Task: estimate the DFT-PBEsol result for ordered ZnS0.5Se0.5 [P-4m2, no. 115].
Answer: wavenumber of the lowest-lying optical phonon at the Brillouin zone centre (negative if imaginary) 69.73 1/cm

Q: What does DFT-PBE give for MoWCo4 [F-43m]?
A: The magnetic moment is 0.3 μB/atom.

Q: What does DFT (LDA) give for ordered HgS0.5Se0.5 [P3m1, no. 156] ((0001)-plane biaxial strain: +2.4%, cell clamped out of plane)?
A: The strain energy per atom is 12.85 meV/atom and the mean in-plane stress (negative in compression) is 3.075 GPa.

Q: What does PBE0@PBE give for Mg2Cd3Zn3O8 [P3m1] (+2.4% uniaxial strain along [0001])?
A: The calculated band gap Eg is 2.4 eV.

Task: estimate the DFT-PBEsol result for Ru2MnSi [Fm-3m, no. 225] (at the lattice parameters of MnCo2Si).
Answer: near-Fermi-level density of states (DOS, window half-width ≈ 0.2 eV) 0.524 states/eV per atom, mean carrier speed at the Fermi energy 3.535 10⁵ m/s, spin polarisation in the vicinity of the Fermi level 78.50 % and maximum site-projected spin moment 2.552 μ_B

Q: What does rigid-ion Morse (force field) give for SnO2 [P1, no. 1]?
A: The V/N is 32 Å^3/atom.
Experimentally, SnO2 (P42/mnm) has a volume of 11.92 Å³/atom (diffraction).

Q: What does DFT-PBEsol give for Ga8Pb3 [Immm, no. 71]?
A: The near-Fermi-level density of states (DOS, window half-width ≈ 0.4 eV) is 0.390 states/eV per atom.

Task: estimate the DFT-PBEsol result for Ga2InScO6 [P-3m1, no. 164].
Answer: wavenumber of the lowest-lying optical phonon at the Brillouin zone centre (negative if imaginary) 95.26 1/cm, average ε∞ 4.515, orientationally averaged refractive index in the long-wavelength limit 2.125 and ne − no -0.016

Q: What does rev-vdW-DF2 give for CuCd4As3 [P-6m2]?
A: The near-Fermi-level density of states (DOS, window half-width ≈ 0.2 eV) is 0.325 states/eV per atom.

Q: What does DFT-PBEsol give for NiVSi [F-43m, no. 216]?
A: The magnetic moment is 0.3 μB/atom.

Task: estimate the SevenNet-l3i5+D3(BJ) (machine-learned potential) result for MgZnO2 [Cm].
Answer: V/N 12 Å^3/atom

Task: estimate the DFT-PBE result for Au7Ni [Fm-3m, no. 225] (remark: without LO-TO splitting).
Answer: maximum zone-center phonon frequency (no LO-TO splitting) 159 1/cm

Q: What does DFT (LDA) give for RuBNP [P-6m2, no. 187] (remark: doubtful: it relaxed to a cell whose proportions differ from the given one's by over 8%)?
A: The calculated band gap Eg is 0.0 eV.

Task: estimate the DFT-PBE result for a sheet of ZrSn2S5Se.
Answer: average nearest-neighbor distance 2.553 Å, thickness between the outermost atoms 3.084 Å, cell parameter a 6.485 Å, length of lattice vector b 11.17 Å and average nearest-neighbor distance at the 6-coordinate Zr site 2.634 Å

Q: What does rSCAN give for CaPd2As2 [I4/mmm] (-4.5% biaxial strain in the (001) plane)?
A: The V/N is 18 Å^3/atom.

Q: What does DFT-PBEsol give for TiZrHf2O8 [P-42m, no. 111] (under biaxial strain of -1.2% in the (001) plane)?
A: The strain energy per atom is 4.837 meV/atom and the mean in-plane stress (negative in compression) is -5.873 GPa.

Q: What does AM05 give for WC-type NbN (3 GPa)?
A: The V/N is 11 Å^3/atom.
In the lab, NbN (P-6m2) at ambient pressure shows a volume of 10.44 Å³/atom (diffraction).

Task: estimate the PBE+D3 result for Mg5ZnO6 [P4/mmm].
Answer: calculated direct band gap 3.624 eV

Q: What does RPBE give for lonsdaleite (C) (under biaxial strain of -0.8% in the (0001) plane)?
A: The reciprocal of the direction-averaged inverse hole effective mass is 0.456 m_e, the strain energy per atom is 2.957 meV/atom and the mean in-plane stress (negative in compression) is -10.32 GPa.
Experiment gives C (diamond, Fd-3m) a hole mass of 1.1 m_e (single crystal, effective mass from Hall data, natural p-type, Hall measurements).

Task: estimate the DFT-r2SCAN result for Pd4Y3 [R-3, no. 148] (ε_[0001] = +4.5%, uniaxial).
Answer: V/N 21 Å^3/atom

Task: estimate the PET-MAD-S 1.6 (machine-learned potential) result for macedonite (TiPbO3).
Answer: V/N 13 Å^3/atom
Experimentally, it has a volume of 12.68 Å³/atom (298 K, diffraction).

Task: estimate the DFT-r2SCAN result for α-quartz SiO2 [P3221] (-2.4% biaxial strain in the (0001) plane) (remark: doubtful).
Answer: reciprocal of the direction-averaged inverse hole effective mass 3.456 m_e

Q: What does DFT-PBEsol give for ordered Ga0.5Al0.5P [P-4m2, no. 115] (ε_[100] = -1.5%, uniaxial)?
A: The lattice parameter c is 5.490 Å, the density ρ is 3.272 g/cm3, the average nearest-neighbor distance is 2.351 Å, the d_min(P–first shell) is 2.349 Å, the first-shell P bond distance (max.) is 2.363 Å and the average Poisson strain is 0.374 %.

Task: estimate the PBE+D3 result for AlGaPSb [Pmm2, no. 25].
Answer: V/N 25 Å^3/atom